{"compound": "ordered WS₀.₅Se₁.₅", "space_group": "P2/m, No. 10", "system": "ε_biax = +1% in the (001) plane", "method": "optB88-vdW", "volume [Å³/atom]": 21}
{"compound": "hcp Cu", "space_group": "P63/mmc", "system": "+1.2% biaxial strain in the (11-20) plane", "method": "DFT (PBEsol)", "volume [Å³/atom]": 12, "measured": "unstrained Cu (Fm-3m): volume = 11.49 Å³/atom (180 K, diffraction)"}
{"compound": "B2 BePd", "method": "DFT (PBE)", "volume [Å³/atom]": 11, "measured": "volume = 11.13 Å³/atom (diffraction)"}
{"compound": "NbRuIrCo", "space_group": "Pmmm", "method": "RPBE", "volume [Å³/atom]": 14}
{"compound": "yttrium oxyselenide", "space_group": "I4/mmm, No. 139", "method": "r2SCAN meta-GGA", "volume [Å³/atom]": 18}
{"compound": "WP2", "space_group": "C2/m", "system": "-0.5% biaxial strain in the (010) plane", "method": "DFT (PBEsol)", "volume [Å³/atom]": 14, "measured": "unstrained WP2 (C2/m): volume = 14.60 Å³/atom (diffraction)"}
{"compound": "Mo2Ti2Si3Ge", "space_group": "Pm", "system": "+1% biaxial strain in the (001) plane", "method": "PET-OMAD-S (machine-learned potential)", "volume [Å³/atom]": 15}
{"compound": "La₂RuAlO₆", "space_group": "R3̄, No. 148", "system": "uniaxial strain ε = -1.5% along [0001]", "method": "SevenNet-l3i5 (machine-learned potential)", "volume [Å³/atom]": 12}
{"compound": "MnFe₂", "space_group": "P3̄m1, No. 164", "method": "PET-OMat-S (machine-learned potential)", "volume [Å³/atom]": 11}
{"compound": "TiTaO₄", "space_group": "P4̄2₁m, No. 113", "system": "ε_biax = -0.75% in the (001) plane", "method": "DFT (PBEsol)", "volume [Å³/atom]": 11}
{"compound": "CrSnF₆", "space_group": "R3̄, No. 148", "method": "DFT (PBE)", "volume [Å³/atom]": 16}
{"compound": "Cr3MnTe4", "space_group": "P2/m", "method": "DFT (PBEsol)", "volume [Å³/atom]": 21}
{"compound": "TiMoC", "space_group": "P3m1, No. 156", "method": "TPSS", "volume [Å³/atom]": 13}
{"compound": "ordered Hf₀.₅Zr₀.₅O₂", "space_group": "P4̄m2, No. 115", "system": "uniaxial strain ε = +3% along [001]", "method": "DFT (PBE)", "volume [Å³/atom]": 12}
{"compound": "MgAl₂ZrO₆", "space_group": "R32, No. 155", "method": "MACE-MPA-0 (machine-learned potential)", "volume [Å³/atom]": 10}
{"compound": "Bi₂FeAlO₆", "space_group": "C2/m, No. 12", "method": "MACE-MPA-0 (machine-learned potential)", "volume [Å³/atom]": 12}